Computed values

| Crystal | Space group | Case | Method | Remark | Result | measured |
|---|---|---|---|---|---|---|
| orthorhombic Al3CoNi2 | #65 | - | r2SCAN | - | mass per unit volume 6.156 g/cm³; mean NN distance 2.460 Å; cell parameter a 4.049 Å; unit-cell parameter b 12.15 Å; unit-cell edge length c 2.820 Å; mean Ni-site bond distance (CN = 14) 2.633 Å | - |
| monoclinic ZrSc4S | #15 | - | BEEF-vdW | - | calculated band-gap energy 0.0 eV | - |
| corundum-type Ti2O3 | - | +3% uniaxial strain parallel to [1-100] | PBEsol | - | electronic DOS in a window of about ±0.2 eV centered on the Fermi energy 0.542 states/eV per atom; E_strained − E_unstrained 6.191 meV atom⁻¹; uniaxial stress (+ tensile, − compressive) 6.949 GPa | - |
| Cs2CdTiO4 | I-4 | - | PBEsol | - | bulk modulus 47 GPa | - |
| HfTaMn2 | Fm-3m | - | r2SCAN | - | electronic DOS in a window of about ±0.4 eV centered on the Fermi energy 0.731 states/eV per atom; near-EF spin polarization -44.89 %; maximum spin magnetic moment on a single atom 0.480 μB | - |
| orthorhombic ordered K2LiAl0.5Ga0.5P2 | #23 | - | HSE06 | doubtful | direction-averaged hole mass mh (harmonic mean) 1.696 m_e | - |
| rhombohedral ordered Hg0.8Cd0.2Se0.4Te0.6 | #160 | in the Hg4ZnSe2Te3 lattice | HSE06 | - | calculated band-gap energy 0.0 eV | - |
| orthorhombic CaCs2ClI3 | #71 | - | r²SCAN0 | - | calculated direct gap Eg,dir 6.151 eV | - |
| AuSn | P6/mmm | - | LDA | doubtful: it relaxed to a cell whose proportions differ from the given one's by over 8% | mean atomic volume 23 Å³/atom | AuSn (P63/mmc): volume 22.35 Å³/atom (diffraction) |
| monoclinic Ga8Ni3CoSr4 | #8 | - | HSE06 | - | enthalpy of formation -0.4 eV/atom | - |
| FePS4 | C2/m | - | rev-vdW-DF2 | - | mean atomic volume 17 Å³/atom | - |
| MnPt2Ni5 | Cmmm | - | MACE-MPA-0 (machine-learned potential) | - | Hill shear modulus 91.73 GPa; VRH-averaged elastic modulus E 238.6 GPa; Voigt-Reuss-Hill Poisson ratio ν_VRH 0.300; polycrystalline P-wave velocity 5.132 km s⁻¹; polycrystalline transverse sound velocity 2.741 km s⁻¹; Debye temperature from elastic constants 392.2 K | - |
| orthorhombic HfPbSe3 | #38 | - | PBEsol | - | optical transition energy (median) 2.756 eV | - |
| tetragonal NiCaO2 | #123 | - | r2SCAN | - | electronic DOS in a window of about ±0.2 eV centered on the Fermi energy 0.480 states/eV per atom; Fermi velocity averaged over the Fermi surface 2.477 10⁵ m/s; near-EF spin polarization -56.57 %; maximum spin magnetic moment on a single atom 0.550 μB | - |
| cubic SiH4 | #217 | - | optB88-vdW | - | mean atomic volume 13 Å³/atom | - |
| monoclinic SnHgAg2STe3 | #9 | - | PBEsol | without LO-TO splitting | highest-frequency Γ mode without LO–TO splitting 282 1/cm | - |
| cubic Cu7Nb | #225 | - | MACE-MPA-0 (machine-learned potential) | - | minimum optical phonon frequency ω_min at the Γ point (imaginary modes negative) 51.62 1/cm | - |
| monoclinic ordered Hg0.5Zn0.5Se0.5Te0.5 | #5 | P1 configuration, 50% heteroatomic pairs | AM05 | doubtful: it includes the strain energy of another functional's geometry | ΔE relative to the Cc configuration 12.06 meV atom⁻¹ | - |
| φ-In2Ag | - | -1.5% uniaxial strain parallel to [001] | HISS | doubtful: the k-mesh, or the interpolation on it, may be too coarse | E_strained − E_unstrained 0.897 meV atom⁻¹; uniaxial stress (+ tensile, − compressive) -1.301 GPa | - |
| trigonal ZrSrTeO6 | #149 | at p = 3 GPa | HLE17 | - | strong-absorption onset (α = 10 μm⁻¹) 4.451 eV; power reflection coefficient at 589 nm 9.530 %; RI at 589 nm 1.893; k (589 nm) 0.000; RI at 193 nm 2.061; k (193 nm) 0.524 | - |
| C8O4Te2 | Pnnm | +1% biaxial strain in the (001) plane | HSE06+D3 | without LO-TO splitting | highest-frequency Γ mode without LO–TO splitting 1900 1/cm | - |
| rhombohedral CuCo3Mo3 | #160 | - | N12 | - | calculated band-gap energy 0.0 eV | - |
| Pb2BiTaO6 | Pmm2 | - | SCAN+rVV10 | doubtful | direction-averaged hole mass mh (harmonic mean) 1.493 m_e | - |
| tetragonal Al3Co4Ti | #123 | ε_biax = -1.2% in the (110) plane | PBEsol | - | electronic DOS in a window of about ±0.2 eV centered on the Fermi energy 0.614 states/eV per atom; E_strained − E_unstrained 4.359 meV atom⁻¹; average in-plane stress (tensile positive) -4.704 GPa | - |
| monoclinic RuScSr2O6 | #12 | - | AM05 | - | electronic DOS in a window of about ±0.2 eV centered on the Fermi energy 0.322 states/eV per atom; near-EF spin polarization 32.85 %; maximum spin magnetic moment on a single atom 1.671 μB | RuScSr2O6 (P21/c): ordered moment 1.97 μB (for Ru, 3 K, neutron powder diffraction) |
| Pt4AgPdPb2 | I4/mmm | - | HSE06 | - | enthalpy of formation -0.2 eV/atom | - |
| orthorhombic In2CuCe | #63 | - | SevenNet-l3i5 (machine-learned potential) | doubtful: it relaxed to a cell whose proportions differ from the given one's by over 8% | minimum optical phonon frequency ω_min at the Γ point (imaginary modes negative) 35.26 1/cm | - |
| Ag3Cd2F7 | I4/mmm | at 16 GPa | r2SCAN | - | mean atomic volume 13 Å³/atom | - |
| monoclinic Ni3Pt7 | #12 | non-spin-polarized | PBEsol | - | mean atomic volume 14 Å³/atom | - |
| tetragonal Hg2Mg2Sr | #139 | - | HSE06 | - | calculated band-gap energy 0.0 eV | - |
| tetragonal CHN | #107 | at p = 2 GPa | HSE06+D3 | - | calculated band-gap energy 8.0 eV | - |
| trigonal Al3Ag5 | #156 | - | PET-OMat-S (machine-learned potential) | - | enthalpy of formation 0.0 eV/atom | - |